Computed values

We ran DFT-PBEsol on fcc Sr and found that its cell volume per atom is 51.8 Å3/atom. Measurements on it find a volume of 56.32 Å³/atom (diffraction).
We ran DFT-r2SCAN on SrSO3 (P21/m) and found that its cell volume per atom is 14.1 Å3/atom.
We ran DFT-PBE on ordered Mg0.25Cd0.75Se (P-43m) and found that its cell volume per atom is 29.0 Å3/atom.
When CuAu-ordered Ga0.5In0.5Sb is calculated with SevenNet-0 (machine-learned potential), the cell volume per atom is 33.3 Å3/atom.
We ran DFT-PBE on fcc Ir (Fm-3m) and found that its cell volume per atom is 14.5 Å3/atom. In the lab, it shows a volume of 14.15 Å³/atom (diffraction).
We ran DFT-PBE on W2CrMoN4 (P-3m1) (1 + 1 superlattice) (remark: doubtful) and found that its cell volume per atom is 9.8 Å3/atom.
When NaBiSe2 (P3m1) is calculated with PET-MAD-S 1.6+D3(BJ) (machine-learned potential), the cell volume per atom is 32.7 Å3/atom.
When ordered Al0.5Ga0.5Sb0.25As0.75 (P3m1) (m/n superlattice, m = 2, n = 2) is calculated with DFT-r2SCAN, the cell volume per atom is 24.3 Å3/atom.
When ordered CsCaBr1.5Cl1.5 (P-6m2) (m/n superlattice, m = 1, n = 1) is calculated with PET-OMAD-S+D3(BJ) (machine-learned potential), the cell volume per atom is 31.8 Å3/atom.
When BaAl2Ga2 (Fmmm) (m/n superlattice, m = 3, n = 3) is calculated with DFT-PBEsol, the cell volume per atom is 22.4 Å3/atom.
We ran r²SCAN+rVV10 on ordered Sn0.5Ge0.5S0.25Se0.25Te0.5 (Pm) (m/n superlattice, m = 2, n = 2) and found that its cell volume per atom is 27.4 Å3/atom.
When TaVNbCN2 (Amm2) (1 + 1 superlattice) is calculated with DFT-PBEsol, the cell volume per atom is 10.6 Å3/atom.
When TiCrN2 (P4/mmm) (m/n superlattice, m = 1, n = 1) is calculated with MACE-MPA-0 (machine-learned potential), the cell volume per atom is 8.8 Å3/atom.
We ran SevenNet-0 (machine-learned potential) on SnSb (P6/mmm) (m/n superlattice, m = 2, n = 2) and found that its cell volume per atom is 28.9 Å3/atom. Measurements on SnSb (Fm-3m) find a volume of 28.79 Å³/atom (diffraction).
We ran DFT-PBE on Mg2AuAgZn2 (P-6m2) and found that its cell volume per atom is 17.6 Å3/atom.
When Ti2AgCu (P4mm) is calculated with r²SCAN+D3(BJ), the cell volume per atom is 15.1 Å3/atom.
When rock-salt AgCl (Fm-3m) is calculated with DFT-PBE, the cell volume per atom is 22.4 Å3/atom. Measurements on it find a volume of 21.33 Å³/atom (diffraction).
When cubic perovskite AgTaO3 is calculated with DFT-PBEsol, the cell volume per atom is 12.4 Å3/atom. As measured, AgTaO3 (R3c) has a volume of 12.10 Å³/atom (diffraction).
When In3GaAl2Sb6 (P-4m2) is calculated with MACE-MPA-0 (machine-learned potential), the cell volume per atom is 32.8 Å3/atom.
We ran MEAM (force field) on Cu (Fm-3m) and found that its cell volume per atom is 11.8 Å3/atom. Experimentally, it has a volume of 11.79 Å³/atom (293 K, diffraction).
We ran WC on Cu3Ga (P6_3/mmc) and found that its cell volume per atom is 12.1 Å3/atom.
We ran MS2 on AlSb and found that its cell volume per atom is 29.3 Å3/atom. In the lab, it shows a volume of 28.86 Å³/atom (diffraction).
When L10 CuNi (P4/mmm) (m/n superlattice, m = 1, n = 1) is calculated with PET-OMat-S (machine-learned potential), the cell volume per atom is 11.2 Å3/atom.
We ran PET-MAD-S 1.6 (machine-learned potential) on ordered Mg0.5Zn0.5O (P-4m2) (m/n superlattice, m = 3, n = 3) and found that its cell volume per atom is 11.8 Å3/atom.
When Hf4CN (I-4m2) is calculated with AM05, the cell volume per atom is 15.7 Å3/atom.
When ordered Sn0.5Ge0.5S (Cm) is calculated with CHGNet 0.3.0 (machine-learned potential) (remark: doubtful: it relaxed to a cell whose proportions differ from the given one's by over 8%), the cell volume per atom is 24.0 Å3/atom.
We ran SevenNet-l3i5 (machine-learned potential) on GdLaO3 (P3m1) and found that its cell volume per atom is 15.6 Å3/atom.
We ran DFT-PBEsol on H2Cd2O2BrCl (P3m1) (m/n superlattice, m = 1, n = 1) and found that its cell volume per atom is 15.4 Å3/atom.
We ran PET-MAD-S 1.6 (machine-learned potential) on ordered LiTa0.5Nb0.5O3 (R3) (m/n superlattice, m = 1, n = 1) and found that its cell volume per atom is 10.5 Å3/atom.
When ZrSnS3Te (P2) (m/n superlattice, m = 2, n = 2) is calculated with DFT-PBE, the cell volume per atom is 34.0 Å3/atom.
When HfTiSiGe (Pmma) (2 + 2 superlattice) is calculated with vdW-DF2 (remark: doubtful: it relaxed to a cell whose proportions differ from the given one's by over 8%), the cell volume per atom is 18.5 Å3/atom.
When ordered Mg0.5Zn0.25Cd0.25Te (P-4m2) (m/n superlattice, m = 3, n = 3) is calculated with PET-MAD-S 1.6+D3(BJ) (machine-learned potential), the cell volume per atom is 32.0 Å3/atom.